{"compound": "ordered SmMg1.5Cd0.5", "space_group": "P4/mmm, No. 123", "method": "r²SCAN", "remark": "4f moments left out", "maximum local magnetic moment [μB]": 0.13, "spontaneous magnetization [T]": 0.04, "abs((N_↑ − N_↓)/(N_↑ + N_↓)) at EF [%]": 13, "ferromagnetic stabilization energy relative to the lowest competing magnetic order [meV per magnetic atom]": 11}
{"compound": "RbAu3S2", "space_group": "P-3m1, No. 164", "method": "r²SCAN", "total magnetic moment per atom [μB per atom]": 0.00}
{"compound": "Rb2LiLaBr6", "space_group": "Fm-3m, No. 225", "method": "r2SCAN+rVV10", "calculated density [g/cm³]": 3.85, "formation energy ΔEcp relative to the most competing phases [meV atom⁻¹]": 66, "cohesive energy Ec [eV atom⁻¹]": 3.68, "expt.": "Rb2LiLaBr6 (elpasolite, Fm-3m): density = 3.9 g/cm³ (single crystal, Ce-doped)"}
{"compound": "MoBrF2", "space_group": "Immm, No. 71", "method": "r2SCAN+rVV10", "calculated density [g/cm³]": 4.86, "formation energy ΔEcp relative to the most competing phases [meV atom⁻¹]": 5, "cohesive energy Ec [eV atom⁻¹]": 4.30}
{"compound": "LuZrBi", "space_group": "I4/mmm", "method": "r²SCAN", "formation energy from the elements [eV atom⁻¹]": -0.56}
{"compound": "Y2ZnGe2", "space_group": "P4/mbm, No. 127", "method": "PBEsol", "total magnetic moment per atom [μB per atom]": 0.00}
{"compound": "NiFeOF3", "space_group": "P-421m, No. 113", "method": "r2SCAN+U", "atomic volume [Å^3/atom]": 11.0}
{"compound": "V2NiB2", "space_group": "Immm, No. 71", "method": "r²SCAN", "total magnetic moment per atom [μB per atom]": 0.00}
{"compound": "Cs3CdBr5", "space_group": "I4/mcm, No. 140", "method": "r2SCAN+rVV10", "atomic volume [Å^3/atom]": 39.1, "expt.": "volume = 40.29 Å³/atom (diffraction)"}
{"compound": "GdMg5Cu2", "space_group": "Immm, No. 71", "method": "PBE", "atomic volume [Å^3/atom]": 21.2}
{"compound": "PuPtZn", "space_group": "Imma, No. 74", "method": "PBE", "calculated density [g/cm³]": 14.80, "formation energy ΔEcp relative to the most competing phases [meV atom⁻¹]": 91, "cohesive energy Ec [eV atom⁻¹]": 3.93, "electronic DOS g(EF) [per eV per atom]": 2.70}
{"compound": "Fe2VO5", "space_group": "Cmc21, No. 36", "method": "r2SCAN+U", "calculated density [g/cm³]": 4.47, "formation energy ΔEcp relative to the most competing phases [meV atom⁻¹]": 44}
{"compound": "TaNF", "space_group": "I4/mmm, No. 139", "method": "r²SCAN", "atomic volume [Å^3/atom]": 13.5}
{"compound": "Fe11Co3Ir2", "space_group": "Pm-3m, No. 221", "method": "r²SCAN", "magnetovolume expansion [%]": 12.02, "magnetic deformation proxy [%]": 2.27}
{"compound": "NiPd3Zn", "space_group": "P4/nmm", "method": "r²SCAN", "remark": "the magnetic order is undecided", "total magnetic moment per atom [μB per atom]": 0.21}
{"compound": "NaV2O4", "space_group": "Pnma", "method": "r2SCAN+U", "calculated bandgap [eV]": 0.43}
{"compound": "IOF", "space_group": "P212121, No. 19", "method": "r2SCAN+rVV10", "calculated bandgap [eV]": 2.03}
{"compound": "IrTe6Cl3", "space_group": "R-3c", "method": "HSE06", "calculated Eg^dir [eV]": 2.01}
{"compound": "anti-CdI2-type Ti2O", "space_group": "P-3m1", "method": "PBE", "total magnetic moment per atom [μB per atom]": 0.00}
{"compound": "Lu10Mn12CuC18", "space_group": "Cm, No. 8", "method": "r²SCAN", "calculated density [g/cm³]": 9.02, "formation energy ΔEcp relative to the most competing phases [meV atom⁻¹]": 33, "cohesive energy Ec [eV atom⁻¹]": 5.76, "electronic DOS g(EF) [per eV per atom]": 0.21}
{"compound": "C5Cl5", "space_group": "Cm, No. 8", "method": "r2SCAN+rVV10", "calculated density [g/cm³]": 2.03, "formation energy ΔEcp relative to the most competing phases [meV atom⁻¹]": 233, "cohesive energy Ec [eV atom⁻¹]": 4.48}
{"compound": "rhombohedral GeSb2Te4", "method": "r2SCAN+rVV10", "calculated density [g/cm³]": 6.33, "formation energy ΔEcp relative to the most competing phases [meV atom⁻¹]": 2, "cohesive energy Ec [eV atom⁻¹]": 2.91, "expt.": "density = 6.467 g/cm³ (stable, layered, calculated from lattice parameters)"}
{"compound": "NaInTe2", "space_group": "I4/mcm, No. 140", "method": "PBE", "formation energy from the elements [eV atom⁻¹]": -0.58}
{"compound": "UNi2Si2", "space_group": "I4/mmm, No. 139", "method": "PBE", "maximum local magnetic moment [μB]": 1.71, "spontaneous magnetization [T]": 0.00, "abs((N_↑ − N_↓)/(N_↑ + N_↓)) at EF [%]": 0.0, "ferromagnetic stabilization energy relative to the lowest competing magnetic order [meV per magnetic atom]": -57}